First-principles data

At the DFT-PBEsol level, Ni2Cu3 in I4/mmm, No. 139 (uniaxial strain ε = +3% along [110]) shows a lattice constant a of 2.507 Å, a cell length c of 17.46 Å, a theoretical density of 9.329 g/cm^3, an average nearest-neighbour interatomic distance of 2.451 Å, a shortest Cu–neighbor distance in the first coordination shell of 2.449 Å and a longest center-to-vertex distance in the Cu coordination polyhedron of 2.550 Å.
According to MACE-MPA-0 (machine-learned potential), TiHf2TaO8 in P2, No. 3 has a softest optical mode frequency at q = 0 (negative if unstable) of 73.67 cm^-1.
At the DFT-PBEsol level, Ni4Ti3Al in Im-3m shows a calculated band-gap energy of 0.00 eV.
According to PBE+U, β-BaV2P4O14 has a lattice constant a of 6.254 Å, a unit cell dimension b of 6.383 Å and a cell length c of 8.055 Å. When BaV2P4O14 (P-1) is measured, a = 6.269, b = 7.864, c = 6.159 Å (on the paper's own axes).